Simulation summary

Q: What does TPSS give for Ir$_4$As$_4$TeSe$_3$ (R3, no. 146)?
A: The CBM effective mass is 0.79 m0.

Q: What does MACE-MPA-0+D3(BJ) (machine-learned potential) give for Bi$_2$S$_2$BrI (Pmm2, no. 25) (remark: doubtful: it relaxed to a cell whose proportions differ from the given one's by over 8%)?
A: The lowest optical phonon frequency at Γ (imaginary shown as negative) is 14.86 cm⁻¹.

Task: estimate the HSE06 result for Ca$_2$Rh$_3$Mg (R-3m, no. 166) (remark: doubtful: the average over energy may be far from the value at the Fermi level itself, and can even change the other way).
Answer: near-Fermi-level density of states (DOS, window half-width ≈ 0.4 eV) 0.428 states/eV per atom

Task: estimate the r2SCAN result for MoCu$_4$ (I4/mmm, no. 139).
Answer: cell volume per atom 12 A^3/atom

Task: estimate the WC result for BaCaMg (I4mm) (+2% biaxial strain in the (110) plane) (remark: doubtful: it relaxed to a cell whose proportions differ from the given one's by over 8%).
Answer: cell volume per atom 39 A^3/atom

Task: estimate the PET-MAD-S 1.6 (machine-learned potential) result for MoPt (P-6m2, no. 187) (same cell size and shape as MoRu) (remark: without LO-TO splitting).
Answer: ω$_{max}$(Γ) 266 cm⁻¹

Task: estimate the r²SCAN+rVV10 result for Zr2S2SeTe (P3m1).
Answer: near-Fermi-level density of states (DOS, window half-width ≈ 0.2 eV) 0.174 states/eV per atom

Task: estimate the r²SCAN+rVV10 result for tin telluride (Pnma, no. 62) (3 GPa).
Answer: cell volume per atom 29 A^3/atom
Measurements on SnTe (Fm-3m) at ambient pressure find a volume of 31.45 Å³/atom (diffraction).

Q: What does SevenNet-0 (machine-learned potential) give for Cs2K2ZnP2 (R-3m)?
A: The Voigt–Reuss–Hill shear modulus is 4.99 GPa, the isotropic Young's modulus in the Voigt–Reuss–Hill (VRH) scheme is 13.22 GPa, the C11 is 17.68 GPa, the C12 is 9.69 GPa, the C13 is 6.78 GPa and the C33 is 34.58 GPa.

Q: What does PET-MAD-S 1.6+D3(BJ) (machine-learned potential) give for Mg$_2$CdZn$_2$S$_5$ (I-4m2, no. 119)?
A: The Voigt–Reuss–Hill shear modulus is 23.54 GPa, the isotropic Young's modulus in the Voigt–Reuss–Hill (VRH) scheme is 63.28 GPa, the C11 is 107.6 GPa, the C12 is 35.06 GPa, the C13 is 58.48 GPa and the C33 is 89.00 GPa.

Task: estimate the LDA (VWN) result for VCu$_2$Al (Fm-3m, no. 225).
Answer: magnetic moment per atom 0.3 μ_B/atom

Q: What does r2SCAN give for SnSi$_2$C (R3m, no. 160)?
A: The cell volume per atom is 18 A^3/atom.

Task: estimate the rVV10 result for Co$_2$NiSn$_3$ (C2/m, no. 12) (remark: doubtful: it includes the strain energy of another functional's geometry).
Answer: ΔH$_f$ 0.2 eV/atom

Task: estimate the r2SCAN result for MoPd$_3$ (R-3m, no. 166) ([1-100], [11-20] shear strain component = +4.5%).
Answer: lowest optical phonon frequency at Γ (imaginary shown as negative) 66.17 cm⁻¹

Task: estimate the HLE17 result for SnPb$_3$O$_6$ (R3, no. 146).
Answer: CBM effective mass 1.80 m0

Q: What does PET-OMat-S (machine-learned potential) give for TaNb$_2$Mo$_3$ (Cmmm, no. 65)?
A: The lowest optical phonon frequency at Γ (imaginary shown as negative) is 55.36 cm⁻¹.